Experiment gives unstrained GaN (F-43m) a highest zone-centre phonon of 552 cm⁻¹.
Task: estimate the DFT-PBEsol result for zinc blende gallium nitride in F-43m, No. 216 (+1% strain applied along the [111] axis) (remark: without LO-TO splitting).
Answer: highest optical phonon frequency at Γ 532 cm⁻¹

Q: What does CHGNet 0.3.0 (machine-learned potential) give for N6 Ta3 Ti2 W1 in P3, No. 143?
A: The cell volume per atom is 11.1 Å^3/atom.

Task: estimate the DFT-r2SCAN result for LaRhGe3 in I4mm (+1.5% biaxial strain in the (110) plane).
Answer: lattice strain perpendicular to the (110) planes -1.185 %

Q: What does DFT-r2SCAN give for dicesium trisulfide in Cmc2_1, No. 36 (sheared by +5.4% between the [010] and [001] axes)?
A: The mean nearest-neighbor separation is 2.631 angstrom, the shortest S–neighbor distance in the first coordination shell is 2.081 angstrom and the first-shell S bond distance (max.) is 2.082 angstrom.